Simulation summary

Task: estimate the PBEsol result for Pb3H4Br2 (space group P-3m1, trigonal) (remark: doubtful: two programs disagree under PBEsol).
Answer: Poisson's ratio from the Hill-averaged bulk and shear moduli 0.267

Q: What does SevenNet-0 (machine-learned potential) give for ordered GaP0.25As0.25Sb0.5 (space group Amm2, orthorhombic)?
A: The bulk modulus is 48 GPa.

Q: What does HSE06+D3 give for Ne (space group Fm-3m, cubic) (at 4 GPa) (remark: doubtful: two programs disagree under rVV10)?
A: The cell volume per atom is 13.5 Å³/atom.

Q: What does HSE06 give for InZn2Sb2 (space group I4/mmm, tetragonal)?
A: The ΔEf is 0.01 eV per atom.

Q: What does rev-vdW-DF2 give for Sn4PtS10 (space group P-3m1, trigonal)?
A: The calculated band gap is 0.60 eV.

Task: estimate the r²SCAN result for Sb2GaPAs2 (space group Imm2) (remark: doubtful: it relaxed to a cell whose proportions differ from the given one's by over 8%).
Answer: lowest ω_opt(Γ) (< 0 if imaginary) 55.92 cm^-1

Q: What does WC give for Au7V (space group I4/mmm, tetragonal)?
A: The density of states N(E) averaged over approximately EF ± 0.2 eV is 0.595 states/eV per atom, the spin polarization around the Fermi energy is 53.40 % and the maximum site-projected spin moment is 2.410 Bohr magnetons.

Q: What does PBEsol give for MgLaPd4In2 (space group R-3m)?
A: The cell volume per atom is 19.0 Å³/atom.

Q: What does PBEsol give for MoHf4 (space group R-3m, rhombohedral)?
A: The cell volume per atom is 20.0 Å³/atom.

Task: estimate the r²SCAN result for Pd3Na2O4 (space group Immm, orthorhombic).
Answer: ΔEf -1.04 eV per atom

Q: What does r²SCAN give for PtNiNb2 (space group P2/m, monoclinic) (+1.5% biaxial strain in the (001) plane, other dimensions held)?
A: The density of states N(E) averaged over approximately EF ± 0.2 eV is 0.973 states/eV per atom, the E(ε) − E(0) is 10.01 meV atom⁻¹ and the mean in-plane stress (negative in compression) is 7.100 GPa.

Q: What does WC give for L12 Rh3Ta?
A: The cell volume per atom is 14.4 Å³/atom.
When Rh3Ta (Pm-3m) is measured, the volume is 14.38 Å³/atom (diffraction).

Q: What does r²SCAN give for tetragonal InAgS2 (-0.5% uniaxial strain along [110])?
A: The harmonic mean of the directional hole effective masses is 0.357 m0, the E(ε) − E(0) is 0.111 meV atom⁻¹ and the σ_uniaxial (tensile > 0) is -0.225 GPa.

Q: What does rev-vdW-DF2 give for C8H10 (space group P2_1/c, monoclinic) (at 4 GPa)?
A: The calculated band gap is 3.89 eV.

Q: What does HSE06 give for Mn2CoGe (space group P4/mmm) (+3% biaxial strain in the (001) plane, other dimensions held) (remark: doubtful: it relaxed to a cell whose proportions differ from the given one's by over 8%)?
A: The magnetization M is 2.61 μB/atom.
In the lab, unstrained Mn2CoGe (F-43m) shows a saturation moment per atom of 0.7475 μB (polycrystal, 5 K, SQUID).

Q: What does MACE-MPA-0 (machine-learned potential) give for AlZnAgPd (space group P4/nmm, tetragonal)?
A: The cell volume per atom is 15.3 Å³/atom.